Computed values

compound; symmetry; case; theory; remark; result; experiment
NbRh2Al3; P4/mmm; (001) plane strained biaxially by +1%; r2SCAN+rVV10; -; mean atomic volume 14.5 Å³ per atom; -
Ag2GaBS4; I-4; -; PBEsol; -; electron effective mass m* 0.19 m₀; -
CuAl2Se3I; Cm; pressurized to 8 GPa; v2-sregTM; -; calculated lowest direct bandgap 1.478 eV; -
GaTe; R-3m; +1.5% uniaxial strain along [11-20]; HSE06+D3(BJ); -; "calculated lowest direct bandgap 1.095 eV; energy relative to the unstrained structure 1.550 meV atom⁻¹; uniaxial stress (+ tensile, − compressive) 1.158 GPa"; GaTe (P63/mmc): smallest direct gap = 1.45 eV (film, optical transmission)
TaMo6; R-3m; -; HSE06; -; formation enthalpy -0.09 eV per atom; -
ordered Hf0.5Ti0.5O2; P2/c; keeping the HfZrO4 lattice; HSEsol; -; calculated lowest direct bandgap 4.136 eV; -
Ca2HfZrSb4; P2/m; -; PET-OMat-S (machine-learned potential); -; formation enthalpy -0.75 eV per atom; -
ScTe; P4/nmm; -; PBEsol; -; bulk resistivity at room temperature 37.3 μΩ cm; -
MgGdPtGe2; I-4m2; -; SevenNet-l3i5 (machine-learned potential); -; mean atomic volume 19.3 Å³ per atom; -
GeSe; R-3m; on the lattice of GeTe; HSEsol+SOC; -; calculated energy gap 0.61 eV; unstrained GeSe (Pnma): band gap = 1.0 eV (single crystal, optical absorption)
TiNi2Pb; Fm-3m; -; r2SCAN+rVV10; -; mean atomic volume 14.5 Å³ per atom; -
ZrNbCSi; P-3m1; -; PBEsol; -; mean atomic volume 14.7 Å³ per atom; -
InScGaAl2N5; Cm; -; SG4; doubtful: it includes the strain energy of another functional's geometry; formation energy referenced to the Imm2 phases of InGa2Al2N5 and InSc2Al2N5 13.32 meV atom⁻¹; -
InGa3P3As; Amm2; -0.5% uniaxial strain along [001]; GFN1-xTB (tight binding); without LO-TO splitting; highest phonon wavenumber at q = 0 (without LO–TO splitting) 337 cm⁻¹; -
Rh2CdSn3; Fmmm; -; HSE06; -; mean atomic volume 21.0 Å³ per atom; -
CuHgInTe2S; P1; -; HSE06; -; calculated energy gap 0.39 eV; -